Calculated properties

1. CuPdBa2 (R3m): SevenNet-0 (machine-learned potential) C11 28.86 GPa, C12 17.51 GPa, C13 -0.03 GPa, C33 -0.14 GPa, C44 -0.04 GPa
2. Al2GaB2As5 (R3m): DFT (PBEsol) K_0 86 GPa
3. PdPt2Y (Cmmm): BEEF-vdW near-Fermi-level density of states (DOS, window half-width ≈ 0.4 eV) 0.691 states/eV per atom
4. SrPd5 (P6/mmm): DFT (PBEsol) C33 249.2 GPa, C44 60.28 GPa, VRH Poisson's ratio 0.308, longitudinal acoustic velocity (polycrystalline average) 4.656 km/s, isotropic aggregate V_S 2.451 km/s, elastic Debye temperature θ_D 310.9 K
5. Ga3AlY4O12 (P-1): DFT (PBEsol) (remark: doubtful) hole effective mass (harmonic mean over directions) 1.152 mₑ
6. AgCo3NbTa (R3m): DFT-LDA computed electronic band gap 0.0 eV
7. NbOCl2Br (C2/m), at a pressure of 4 GPa: HSE06+D3(BJ) computed minimum vertical band gap 3.093 eV
8. ordered Sc0.5Ga0.5N (P4/nmm): PET-OMAD-S (machine-learned potential) E_form -1.1 eV atom⁻¹
9. ScGeS (P4/nmm): HSE06 hybrid DFT computed electronic band gap 0.0 eV
10. Co2MnMg (P4/mmm), (001) biaxial strain, ε = -2.25%: PBEsol+DMFT maximum dynamically screened moment of a d shell in the paramagnetic state 2.645 Bohr magnetons, highest instantaneous on-site magnetic moment of the d electrons 3.049 Bohr magnetons
11. ScBaSi (P4/nmm): DFT-LDA E_form -0.5 eV atom⁻¹
12. Mo (Im-3m): rSCAN volume per atom 16 Å3/atom; vs measured: volume 15.57 Å³/atom (diffraction)
13. Y6Zn4AlGa (C2/m): DFT (PBEsol) volume per atom 22 Å3/atom
14. 2H-AlCuO2 (P63/mmc), -4.5% [1-100] uniaxial strain: MS-B86bl strain energy E_s 19.25 meV per atom, stress along the uniaxial loading direction (positive for tension) -13.38 GPa
15. ordered Ta1.5Nb2.5Au (Amm2): PET-OMat-S (machine-learned potential) isotropic aggregate V_S 1.704 km/s, elastic Debye temperature θ_D 218.7 K
16. CuNiTiSi2 (I-4m2), lattice parameters set to ZrNiCuSi2 values: HSE06 hybrid DFT wavenumber of the lowest-lying optical phonon at the Brillouin zone centre (negative if imaginary) 143.5 cm-1